Crystal	Space group	System	Theory	Remark	Result	measured
Mg4Ta2O9	P1, #1	-	r2SCAN	-	mean atomic volume 11 Å^3/atom	Mg4Ta2O9 (P-3c1): volume 10.82 Å³/atom (diffraction)
Zr12As13	R-3m, #166	-	r2SCAN	-	mean atomic volume 20 Å^3/atom	-
BaPd3Al2	P6/mmm	-	r2SCAN	-	magnetization M 0.0 μB per atom	-
Ta4Nb4NiBeSi2	P4/nbm, #125	-	r2SCAN	-	shear modulus G 129 GPa; modulus of elasticity in tension 321 GPa	-
Ta9Au2	I4/mmm, #139	(107)-oriented surface	r2SCAN	-	work function Φ 4.1 eV	-
α-ZnSO4	-	-	HSE06	-	magnetization M 0.0 μB per atom	-
Ca3In2N3	I4/mmm, #139	(110)-oriented surface	r2SCAN	-	surface formation energy 0.5 J m-2	-
La3SnN	Cmcm, #63	-	r2SCAN	the magnetic order is undecided	maximum local moment m_max 0.10 μB; volume magnetization μ0M 0.08 T; absolute value of the spin polarization at EF 2 %	-
Na2Ba2(O2)3	C2/m	-	derived from HSE06, and from the study of self-trapping (r2SCAN, with the carrier's self-interaction removed), with any spin-orbit correction	-	calculated energy gap, corrected for any spin-orbit coupling, minus the depth of the self-trapped hole (STH) state measured from the VBM 1.82 eV	-
Hf7N7Te3	P-6m2, #187	(0001)-oriented surface	PBEsol	-	surface formation energy 0.7 J m-2	-
Mg7Cd8Zn16SnTe32	Cm	-	HSEsol	-	calculated band gap Eg 2.0 eV	-
P-phase NaNbO3	-	-	HSE06+D3	-	calculated band gap Eg 4.0 eV	band gap 3.4 eV (approximate typical value)
ordered Cd0.75Zn0.25Te	I-42m, #121	-	DD-r2SCANH with spin-orbit coupling	-	difference between the lowest direct and fundamental band gaps (E_dir − Eg) in DD-r2SCANH 0.00 eV	-
Mg12Zn12In2Te13Se13	R3	-	HSEsol	-	mean atomic volume 28 Å^3/atom	-
CrPO4	Imma	-	r2SCAN	-	maximum local moment m_max 2.42 μB; volume magnetization μ0M 0.00 T; energy change from FM to the most stable non-FM ordering -11 meV per magnetic atom	CrPO4 (β, CrVO4 type, Cmcm): ordered moment 2.5 μB (for Cr, neutron diffraction)
SrLaScSiO6	R3, #146	-	r2SCAN	-	formation enthalpy -3.5 eV atom⁻¹	-
LiCr4N5	I4/m	(101) surface	r2SCAN	-	work function Φ 4.2 eV	-
Ag2PbBeS4	I-4	(110) surface	r2SCAN+rVV10	-	work function Φ 5.7 eV	-
K2Sr2NiAs2S2	Cmcm, #63	neutral sulfur monovacancy (V_S), in the sulfur-rich limit	r2SCAN	-	E_f 4.6 eV	-
Mg2Sn3O8	P63mc, #186	(10-10)-oriented surface	r2SCAN	-	valence band maximum below the vacuum level 7.1 eV	-
Ag2CdO4	Fd-3m, #227	-	r2SCAN	-	mean atomic volume 14 Å^3/atom	-
Mg10Mn3O16	C2/m, #12	-	r2SCANh	-	calculated direct band gap 3.80 eV; density 3.83 g/cc; decomposition energy (negative if stable) 17 meV atom⁻¹	-
Si39C41	P-4, #81	neutral silicon monovacancy (V_Si), in the silicon-rich limit	r2SCAN	-	E_f 5.1 eV	-
ZrGeSi	Cmcm, #63	(021)-oriented surface	the study of adsorption in HSE06 (starting from r2SCAN's structures)	-	DFT-HSE06 adsorption energy of atomic hydrogen -0.19 eV; DFT-HSE06 adsorption energy of atomic nitrogen -0.85 eV; hydrogen adsorption energy minus nitrogen adsorption energy with the HSE06 hybrid functional 0.65 eV	-